DFT results

Task: estimate the DFT (PBEsol) result for a film with its surfaces parallel to the (101̄0) planes of Ru (≈7 Å thick, Ru → Ni substitution at the outermost Ru sites).
Answer: WF 5.01 eV

Q: What does r2SCAN+SOC give for monoclinic Pt₅Cu₃Al₂ in C2/m?
A: The density of states N(E) averaged over approximately EF ± 0.4 eV is 0.475 states/eV per atom.

Task: estimate the WC result for a neutral N-site vacancy (next to 4 Al) in monoclinic InGa₂Al₂N₅ in Cm (relative to the pure elements, supercell of 30 atoms) (remark: doubtful: it includes the strain energy of another functional's geometry).
Answer: formation energy 5.18 eV

Q: What does DFT (PBE) give for a nanosheet of Zn₃Si₂GeCl₁₈ (remark: doubtful: the cell and its end members may not have kept one structure)?
A: The E_mix (reference: ZnGeCl₆ and ZnSiCl₆ sheets of the same type) is 0.038 meV/atom.

Task: estimate the DFT (r2SCAN) result for orthorhombic Mo₂Re(100) surface in Fmmm (7.8 Å thick) (remark: doubtful: it includes the strain energy of another functional's geometry).
Answer: surface formation energy 3.42 J m-2

Task: estimate the DFT (PBEsol) result for a neutral Te antisite on the Se site in a sheet of Ga₄TeSeS₂ (relative to the pure elements, supercell of 32 atoms).
Answer: formation energy 0.73 eV

Task: estimate the DFT (PBE) result for tetragonal PbSi₄Ge₅(100) surface in I4̄m2 (8.1 Å thick) (remark: doubtful: the cells may differ in a second way, such as a distortion that only some of them made, so their differences needn't come from the stated change).
Answer: density of states N(E) averaged over approximately EF ± 0.2 eV 0.224 states/eV per atom

Q: What does DFT (PBEsol) give for a (110) film of TaTe4 (about 9 Å thick)?
A: The cell length a is 6.786 angstrom, the length of lattice vector b is 9.205 angstrom, the nearest-neighbor distance averaged over all atoms is 2.832 angstrom and the distance between the outermost atomic planes is 8.386 angstrom.

Task: estimate the rev-vdW-DF2 result for the (10-11) surface of AlCu in R-3m (4.8 Å film) (remark: doubtful: it includes the strain energy of another functional's geometry).
Answer: surface formation energy 1.15 J m-2

Experimentally, bulk AgAlS2 (I-42d) has a band gap of 3.13 eV (single crystal, room-temperature gap).
Task: estimate the HSE06@PBE result for trigonal AgAlS₂(112̄0) surface in P3m1 (15.7 Å thick).
Answer: theoretical direct gap Eg,dir 2.602 eV

Task: estimate the hybrid DFT (HSE06) result for the (11-20) surface of Ca2SeTe in R-3m (6.5 Å film).
Answer: theoretical E_gap 1.79 eV

Task: estimate the DFT (PBEsol) result for tetragonal CaCo₂P₂(100) surface in I4/mmm (5.7 Å thick).
Answer: WF 4.05 eV

Task: estimate the DFT (PBE) result for Ir(001) surface (5.8 Å thick).
Answer: nearest-neighbor distance averaged over all atoms 2.677 angstrom, height difference between the highest and lowest nuclei in the film 3.696 angstrom and shortest nearest-neighbor distance 2.677 angstrom

Q: What does WC give for orthorhombic Cu₆AlSn in Pmm2?
A: The density of states N(E) averaged over approximately EF ± 0.4 eV is 0.292 states/eV per atom.

Q: What does DFT (LDA) give for wurtzite InSb(101̄0) surface (15.7 Å thick)?
A: The nearest-neighbor distance averaged over all atoms is 2.777 angstrom, the height difference between the highest and lowest nuclei in the film is 13.75 angstrom and the shortest nearest-neighbor distance is 2.725 angstrom.

Q: What does DFT (r2SCAN) give for monoclinic Cd₃HgZnTe₅(010) surface in Cm (6.8 Å thick) (remark: doubtful: it includes the strain energy of another functional's geometry)?
A: The surface formation energy is 0.26 J m-2.

Task: estimate the DFT (PBEsol) result for substitutional As on the Pb site in tetragonal PbGe₃ in P4̄m2 (substitution level 1/8).
Answer: density of states N(E) averaged over approximately EF ± 0.4 eV 0.169 states/eV per atom

Task: estimate the WC result for trigonal Cd₂ZnSeTe₂(112̄0) surface in P3m1 (6.6 Å thick) (remark: doubtful: it includes the strain energy of another functional's geometry).
Answer: surface formation energy 0.36 J m-2

Q: What does DFT (PBEsol) give for the (11-20) surface of InGaBi2 in P3m1 (4.6 Å film)?
A: The surface formation energy is 0.28 J m-2.

Task: estimate the revPBE result for orthorhombic HfTiN(100) surface in Cmmm (7.0 Å thick) (remark: doubtful: it includes the strain energy of another functional's geometry).
Answer: surface formation energy 2.09 J m-2

Q: What does LAK give for LaLuRh6B4 in P6/mmm (remark: doubtful: it includes the strain energy of another functional's geometry)?
A: The E_form is -0.66 eV/atom.

Q: What does DFT (PBE) give for monoclinic Au₄Cu in C2/m?
A: The density of states N(E) averaged over approximately EF ± 0.2 eV is 0.285 states/eV per atom.

Q: What does DFT (PBEsol) give for tetragonal MnCoAl₂ in P4/mmm?
A: The cell volume per atom is 11.9 Å³ per atom.

Q: What does hybrid DFT (HSE06) give for cubic Rb₂SnBr₆ (remark: doubtful)?
A: The theoretical widest gap in the density of states around EF is 2.328 eV.

Task: estimate the vdW-DF-C09 result for rhombohedral NaLaTe₂(101̄0) surface in R3̄m (5.3 Å thick).
Answer: ionisation energy 4.39 eV

Task: estimate the DFT (PBE) result for the (001) surface of ReSTe in F-43m (15.0 Å film).
Answer: WF 4.48 eV

In the lab, GaP0.75As0.25 (alloy, F-43m) shows a band gap of 2.12 eV (300 K, indirect, single-crystal epitaxial film, optical measurement).
Task: estimate the HSE03 result for substitutional Sb on the As site in cubic Ga₄AsP₃ in P4̄3m (substitution level 1/4).
Answer: theoretical widest gap in the density of states around EF 1.549 eV and theoretical energy gap between occupied and unoccupied states 1.549 eV

Task: estimate the PET-OMAD-S (machine-learned potential) result for orthorhombic TiNbSi₂ in Cmmm.
Answer: bulk modulus 147 GPa

Task: estimate the PET-OMAD-S (machine-learned potential) result for hexagonal TaNbN₂ in P6̄m2.
Answer: cell volume per atom 10.4 Å³ per atom

Q: What does DFT (LDA) give for rhombohedral InGaPAs(112̄0) surface in R3m (4.0 Å thick)?
A: The ionisation energy is 5.53 eV.

Q: What does PBE+D3(BJ) give for rhombohedral BiGaCS in R3m?
A: The E_form is 0.17 eV/atom.

Q: What does PBE+D3(BJ) give for a nanosheet of 2H-TaS₂ (layer count 3)?
A: The nearest-neighbor distance averaged over all atoms is 2.468 angstrom, the distance between the outermost atomic planes is 15.19 angstrom and the average spacing between adjacent layers is 6.025 angstrom.